1. Mg$_4$ZrN$_4$ (P-1, no. 2), $\mathrm{Ag_{i}}$: DFT (r2SCAN) binding energy of a single interstitial Ag atom -3.67 eV
2. ZnAlSbS (R3m, no. 160): r2SCAN+rVV10 density ρ 4.19 g/cm^3, formation energy with respect to competing phases 80 meV/atom, cohesive energy 3.35 eV per atom
3. FeCo6Ga3 (P21/m): a learned potential, on slabs that it relaxed and DFT didn't weighted surface energy ⟨γ⟩ from the Wulff construction (slabs optimised with an ML potential, not with DFT) 2.21 J m-2, Wulff area fraction of the main facet family from slabs relaxed with a machine-learning potential but not with DFT 19 %, flatness of the Wulff polyhedron based on surface slabs relaxed only with a machine-learned force field 1.022, Wulff shape elongation (MLIP-relaxed slabs, no DFT relaxation) 1, sphericity of the equilibrium crystal shape from slabs relaxed with a machine-learning potential rather than DFT 0.95
4. PbTe$_2$ (P-3m1, no. 164): r2SCAN+rVV10 volume 32.8 Å³ per atom
5. CuGa$_5$Se$_8$ (C2, no. 5): DD-r2SCANH with spin-orbit coupling theoretical band gap 1.58 eV
6. La$_8$Ga$_7$CrO$_{24}$ (P-1, no. 2): hybrid DFT (HSE06) formation enthalpy -2.83 eV per atom
7. NbRhSn (F-43m): a fit to the RPA's screening (on r2SCAN's bands) range-separation parameter μ 1.42 Å⁻¹
8. Zn8Ti7SiN16 (P1): DFT (PBEsol) formation enthalpy -0.93 eV per atom
9. raspite-type PbWO$_4$: hybrid DFT (HSE06) theoretical band gap 3.91 eV [experiment: optical gap 3.75 eV (6 K, exciton band from reflectance with Kramers-Kronig analysis)]
10. Bi$_7$RuSb$_{24}$S$_{48}$ (Cm, no. 8): r2SCAN+rVV10 volume 24.8 Å³ per atom
11. AgHg8Cd7Se8S8 (P1): r2SCAN+rVV10 formation enthalpy -0.42 eV per atom
12. Lu2Ni2In (Cmmm): DFT (r2SCAN) magnetic moment per atom 0.00 Bohr magnetons per atom